First-principles data

When chalcopyrite AgAlS2 (space group I-42d) is calculated with r2SCANh, the calculated least direct gap is 3.20 eV, the density is 3.89 g/cm³ and the energy above competing phases is -87 meV/atom. Experiment gives AgAlS2 (I-42d) a band gap of 3.19 eV (the energy of the direct band-edge exciton, at 300 K, by thermoreflectance spectroscopy, on a single crystal) and a density of 3.94 g/cm³ (chalcopyrite).

We ran PBE on SnPt₂Dy (space group P6₃/mmc) and found that its density is 13.58 g/cm³, its energy above competing phases is -23 meV/atom and its states at Fermi level is 0.48 per eV per atom.

When Al₂Mn₈WV₃Si₂ (space group P4/mmm) is calculated with r2SCAN, the energy of formation is -0.28 eV per atom.

We ran r2SCAN+D4 on HgO (space group Ibca) and found that its density is 10.49 g/cm³. When HgO (montroydite, Pnma) is measured, the density is 11.23 g/cm³ (298 K).

When CuFeVO5 (space group P-1) is calculated with r2SCAN, the energy of formation is -1.79 eV per atom.

We ran HSEsol on Ag₃K₂RbP₂ (space group R3̄m) and found that its energy of formation is -0.36 eV per atom.

When CsAgBr2 (space group Cmcm) is calculated with HSE06, the calculated band gap is 3.32 eV.

We ran r2SCAN+rVV10 on LaAuOTe (space group P4/nmm) and found that its energy of formation is -2.00 eV per atom.

When ZnNdSbO (space group P4/nmm) is calculated with PBE, the volume is 21.2 Å³ per atom.

When BiCaLi (space group P6̄2m) is calculated with PBE, the volume is 26.8 Å³ per atom.

When ZnTi₃N (space group Pm3̄m) is calculated with r2SCAN, the volume is 13.6 Å³ per atom.

We ran PBE on BiIrTe (space group P213) and found that its calculated least direct gap is 0.80 eV.

We ran r2SCAN+D4 on IrTeI (space group P2₁/m) and found that its energy of formation is -0.23 eV per atom.

When Ni₄LiO₈ (space group Cm) is calculated with r2SCAN, the largest atomic moment is 0.85 μB, the magnetisation is 0.00 T and the lead of parallel spins over the best other order is -2 meV per magnetic atom.

We ran an optimally tuned hybrid with spin-orbit coupling on SnCs₂I₂Br₄ (space group I4/mmm) and found that its calculated band gap is 2.51 eV. When SnCs2I2Br4 (alloy, Fm-3m) is measured, the band gap is 1.63 eV (film, from diffuse reflectance spectra).

We ran r2SCAN+U on FeCoLiF₆ (space group P321) and found that its density is 3.91 g/cm³ and its energy above competing phases is 28 meV/atom.